Computed values

Cu3PS4 (Pmn2_1) / PBEsol / ρ_calc 4.298 g cm⁻³ / mean NN distance 2.156 Å / a-axis lattice constant 7.185 Å / lattice constant b 6.260 Å / unit-cell edge length c 6.011 Å / ⟨dNN⟩ (Cu site, 4-fold coordination) 2.268 Å; vs measured: a = 7.282, b = 6.339, c = 6.075 Å (diffraction, on the paper's own axes)
PbZnSe2 (R-3m) / PET-MAD-S 1.6 (machine-learned potential) / lowest ω_opt(Γ) (< 0 if imaginary) -29.39 cm-1
PdAuPb4Sb4 (C222) / PBE / calculated E_gap 0.00 eV
Cs3CdBr5 (I4/mcm), at the lattice parameters of Cs3ZnBr5 / r2SCAN / calculated lowest direct bandgap 3.705 eV